{"formula": "HfSH2", "sg": "R3m, #160", "xc": "r2SCAN+SOC", "formation energy [eV/atom]": -1.01}
{"formula": "Ag6Al", "sg": "C2/m, #12", "xc": "SG4", "formation energy [eV/atom]": -0.05}
{"formula": "NaInH4", "sg": "Cmcm, #63", "xc": "PBEsol", "formation energy [eV/atom]": 0.02}
{"formula": "Sn3Si4Ge2C3", "sg": "Cm", "xc": "SG4", "formation energy [eV/atom]": 0.43}
{"formula": "LaYInGa", "sg": "P4mm", "xc": "MACE-MPA-0 (machine-learned potential)", "formation energy [eV/atom]": -0.56}
{"formula": "CaNi2Ga", "sg": "R-3m", "xc": "PBEsol", "formation energy [eV/atom]": -0.38}
{"formula": "CuVO3", "sg": "Cm", "xc": "r2SCAN", "formation energy [eV/atom]": -1.87}
{"formula": "WMo2Ta", "sg": "P4/mmm, #123", "xc": "SCAN", "remark": "doubtful: it includes the strain energy of another functional's geometry", "formation energy [eV/atom]": -0.14}
{"formula": "Sr2Zn3", "sg": "Immm, #71", "xc": "MACE-MPA-0 (machine-learned potential)", "formation energy [eV/atom]": -0.21}
{"formula": "Sc2MoZn", "sg": "P4/mmm, #123", "xc": "PBEsol", "formation energy [eV/atom]": -0.05}
{"formula": "La2TeSeHF", "sg": "Imm2", "xc": "LDA", "remark": "doubtful: it includes the strain energy of another functional's geometry", "formation energy [eV/atom]": -2.23}
{"formula": "KAlTe2", "sg": "I4/mcm, #140", "xc": "SG4", "formation energy [eV/atom]": -0.70}
{"formula": "Ag2HgPbS2Te2", "sg": "Fmm2", "xc": "SOGGA", "formation energy [eV/atom]": -0.03}
{"formula": "Ag6Zn", "sg": "C2/m, #12", "xc": "LDA", "remark": "doubtful: it includes the strain energy of another functional's geometry", "formation energy [eV/atom]": 0.00}
{"formula": "InSeF", "sg": "C2/m, #12", "xc": "SevenNet-l3i5+D3(BJ) (machine-learned potential)", "formation energy [eV/atom]": -1.43}
{"formula": "BeCuAgSnTe4", "sg": "I-4, #82", "xc": "MACE-MPA-0 (machine-learned potential)", "formation energy [eV/atom]": -0.23}
{"formula": "ordered Mg0.5Zn0.5Se", "sg": "Pmn21, #31", "xc": "TPSS", "formation energy [eV/atom]": -0.97}
{"formula": "YNi4Sn", "sg": "Cmmm, #65", "xc": "rVV10", "formation energy [eV/atom]": -0.37}
{"formula": "V4SnN2O", "sg": "P-6m2", "xc": "HSE06", "remark": "doubtful: it includes the strain energy of another functional's geometry", "formation energy [eV/atom]": -1.03}
{"formula": "Pd2InAl", "sg": "P4/mmm", "xc": "SevenNet-l3i5 (machine-learned potential)", "formation energy [eV/atom]": -0.69}
{"formula": "HfNbIr4Zn2", "sg": "P4/mmm, #123", "xc": "r2SCAN", "formation energy [eV/atom]": -0.67}
{"formula": "BiInSb2S6", "sg": "R3m, #160", "xc": "LDA", "formation energy [eV/atom]": -0.42}
{"formula": "Al4AsBi3", "sg": "R3m, #160", "xc": "PBEsol", "formation energy [eV/atom]": 0.02}
{"formula": "InTaO4", "sg": "P21/c", "xc": "r2SCAN+D3(BJ)-ATM", "remark": "doubtful: it includes the strain energy of another functional's geometry", "formation energy [eV/atom]": -2.62}
{"formula": "AgIn3P2Te2", "sg": "P-4m2, #115", "xc": "r2SCAN", "formation energy [eV/atom]": -0.35}
{"formula": "Zr2CuH2", "sg": "I4/mmm", "xc": "vdW-DF2", "formation energy [eV/atom]": -0.34}
{"formula": "In4Al2AsBi5", "sg": "P3m1, #156", "xc": "r2SCAN", "formation energy [eV/atom]": -0.07}
{"formula": "ordered Hg0.4Zn0.6S", "sg": "R3m, #160", "xc": "LDA", "remark": "doubtful: it includes the strain energy of another functional's geometry", "formation energy [eV/atom]": -0.55}
{"formula": "Ba2CaMgZn2Se6", "sg": "C2/m, #12", "xc": "HSE06", "remark": "doubtful: it includes the strain energy of another functional's geometry", "formation energy [eV/atom]": -1.63}
{"formula": "CH2N4", "sg": "P1, #1", "xc": "r2SCAN+D3(BJ)", "formation energy [eV/atom]": 0.15, "experiment": "formation enthalpy 237.1 kJ/mol, or 0.3511 eV/atom (quoted from the NIST WebBook)"}
{"formula": "Zr2Pt2S2Te3Se3", "sg": "Cm, #8", "xc": "r2SCAN", "remark": "doubtful: it includes the strain energy of another functional's geometry", "formation energy [eV/atom]": -0.83}
{"formula": "ordered Ba0.8Sr0.2Te", "sg": "R-3m, #166", "xc": "PBEsol", "formation energy [eV/atom]": -1.78}